In1 S3 Sc1 (I41/amd)
functional: hybrid DFT (HSE06)
high-frequency relative permittivity: 5.88
lowest optical phonon frequency at Γ: 40 cm-1
highest zone-centre vibrational frequency including the LO shift: 391 cm-1

Pb5Sb8S17 (C2/c)
functional: DFT (r2SCAN)
high-frequency relative permittivity: 10.07

O4 Sn2 Ti1 (P42/mbc)
functional: DFT (r2SCAN)
high-frequency relative permittivity: 6.48
lowest optical phonon frequency at Γ: 39 cm-1
highest zone-centre vibrational frequency including the LO shift: 653 cm-1
mean polar phonon frequency: 60 cm-1

magnesium hafnate (R-3)
functional: DFT (r2SCAN)
high-frequency relative permittivity: 3.71
lowest optical phonon frequency at Γ: 131 cm-1
highest zone-centre vibrational frequency including the LO shift: 718 cm-1
mean polar phonon frequency: 317 cm-1

LuGaO3 (P63cm)
functional: hybrid DFT (HSE06)
high-frequency relative permittivity: 3.73
lowest optical phonon frequency at Γ: 77 cm-1
highest zone-centre vibrational frequency including the LO shift: 727 cm-1

ordered Hf0.5Zr0.5O2 (P21/c)
functional: PBE0
high-frequency relative permittivity: 4.19
lowest optical phonon frequency at Γ: 96 cm-1
highest zone-centre vibrational frequency including the LO shift: 796 cm-1

ordered Mg0.5Zn0.5S (P-4m2)
functional: B3LYP
high-frequency relative permittivity: 4.39
lowest optical phonon frequency at Γ: 115 cm-1
highest zone-centre vibrational frequency including the LO shift: 410 cm-1

Ge3 O8 Zn2 (P4332)
functional: r²SCANh
high-frequency relative permittivity: 3.51
lowest optical phonon frequency at Γ: 116 cm-1
highest zone-centre vibrational frequency including the LO shift: 796 cm-1

Gd2 O15 W4 (P-1)
functional: HSE06, on the structure from r²SCAN+U+rVV10
high-frequency relative permittivity: 3.72

Al4 Ge1 O8 (C2/m)
functional: hybrid DFT (HSE06)
high-frequency relative permittivity: 2.97
lowest optical phonon frequency at Γ: 174 cm-1
highest zone-centre vibrational frequency including the LO shift: 952 cm-1

Ga1 O3 Si1 (I41/a)
functional: r²SCANh
high-frequency relative permittivity: 2.68
lowest optical phonon frequency at Γ: 4 cm-1
highest zone-centre vibrational frequency including the LO shift: 1194 cm-1

K3 O7 Sc1 Si2 (P63/mmc)
functional: PBE0
high-frequency relative permittivity: 2.65
lowest optical phonon frequency at Γ: 37 cm-1
highest zone-centre vibrational frequency including the LO shift: 1092 cm-1

Hg4CdAs2I4 (P21)
functional: DFT (r2SCAN)
high-frequency relative permittivity: 7.06

Ba1 O3 Zn2 (Cmc21)
functional: DFT (r2SCAN)
high-frequency relative permittivity: 3.98
lowest optical phonon frequency at Γ: 63 cm-1
highest zone-centre vibrational frequency including the LO shift: 584 cm-1

Cs2TeO3 (P321)
functional: hybrid DFT (HSE06)
high-frequency relative permittivity: 2.67
lowest optical phonon frequency at Γ: 42 cm-1
highest zone-centre vibrational frequency including the LO shift: 784 cm-1

MgHgSi2P4 (I-4)
functional: DFT (r2SCAN)
high-frequency relative permittivity: 9.74
lowest optical phonon frequency at Γ: 70 cm-1
highest zone-centre vibrational frequency including the LO shift: 507 cm-1
maximum principal static relative permittivity: 13.0

Ga2 Mg1 Te4 (I-4)
functional: HSEsol
high-frequency relative permittivity: 7.50
lowest optical phonon frequency at Γ: 58 cm-1
highest zone-centre vibrational frequency including the LO shift: 271 cm-1

scheelite-type SrMoO4 (I41/a)
functional: DFT (r2SCAN)
high-frequency relative permittivity: 3.46
lowest optical phonon frequency at Γ: 96 cm-1
highest zone-centre vibrational frequency including the LO shift: 917 cm-1

Mg2Sn2AsP3 (C2)
functional: r²SCANh
high-frequency relative permittivity: 8.01
lowest optical phonon frequency at Γ: 85 cm-1
highest zone-centre vibrational frequency including the LO shift: 386 cm-1

Ba1 Ga2 O3 S1 (Imm2)
functional: r²SCANh
high-frequency relative permittivity: 3.63
lowest optical phonon frequency at Γ: 68 cm-1
highest zone-centre vibrational frequency including the LO shift: 827 cm-1

Ga11 La6 Nb1 O28 (C2)
functional: DFT (r2SCAN)
high-frequency relative permittivity: 3.92
lowest optical phonon frequency at Γ: 19 cm-1
highest zone-centre vibrational frequency including the LO shift: 762 cm-1

KLuO2 (R-3m)
functional: hybrid DFT (HSE06)
high-frequency relative permittivity: 3.24
lowest optical phonon frequency at Γ: 101 cm-1
highest zone-centre vibrational frequency including the LO shift: 527 cm-1

germanium dioxide (I-43m)
functional: DFT (r2SCAN)
high-frequency relative permittivity: 2.25
lowest optical phonon frequency at Γ: 79 cm-1
highest zone-centre vibrational frequency including the LO shift: 955 cm-1
mean polar phonon frequency: 317 cm-1
experimental value: GeO2 (P42/mnm): electronic permittivity = 4.1 (in the basal plane)

FeVMoO7 (P-1)
functional: HSE06, on the structure from r²SCAN+U+rVV10
high-frequency relative permittivity: 4.07